DFT results

According to PET-MAD-S 1.6 (machine-learned potential), In₄Al₄SbAs₇ (space group #160) has an atomic volume of 26.3 Å³/atom. According to r²SCAN+rVV10, laitakarite (Bi₄Se₂S) has an atomic volume of 29.9 Å³/atom. According to DFT (r2SCAN), Pt₄Mg₃In₅ (space group #215) has an atomic volume of 21.3 Å³/atom. According to EAM (force field), Co₄PtNi (space group #191) (external pressure of 3 GPa) has an atomic volume of 11.3 Å³/atom. According to DFT (PBEsol), W4Mo (space group P-1) has an atomic volume of 15.6 Å³/atom. At the PET-OMAD-S (machine-learned potential) level, HfSi₂ (space group #181) shows an atomic volume of 15.8 Å³/atom. In the lab, HfSi2 (Cmcm) shows a volume of 16.23 Å³/atom (diffraction). At the DFT (r2SCAN) level, Na2SrCdCl6 (space group Fm-3m) shows an atomic volume of 31.3 Å³/atom. According to BEEF-vdW, TiCo₂Sn (space group #139) has an atomic volume of 14.2 Å³/atom. Experimentally, TiCo2Sn (Fm-3m) has a volume of 14.02 Å³/atom (diffraction). At the MS-B86bl level, Ga6P5Sb (space group P3m1) shows an atomic volume of 21.8 Å³/atom. According to hybrid DFT (HSE06), CoNi₂Pt₃Cu₆ (space group #12) (remark: doubtful) has an atomic volume of 13.1 Å³/atom. According to hybrid DFT (HSE06), vacancy-ordered double perovskite Cs₂HfCl₆ has an atomic volume of 33.8 Å³/atom. At the DFT (PBEsol) level, MgSn₂S₂Se (space group #139) shows an atomic volume of 22.9 Å³/atom. At the rev-vdW-DF2 level, Hf₂Si (space group #140) shows an atomic volume of 18.6 Å³/atom. At the DFT (r2SCAN) level, HfTa₃CN₃ (space group #221) shows an atomic volume of 11.0 Å³/atom. At the DFT (PBEsol) level, W₂Rh₂CuAl₃ (space group #99) shows an atomic volume of 14.2 Å³/atom. According to PET-OMat-S (machine-learned potential), NiRhCu₈ (space group #10) has an atomic volume of 12.0 Å³/atom.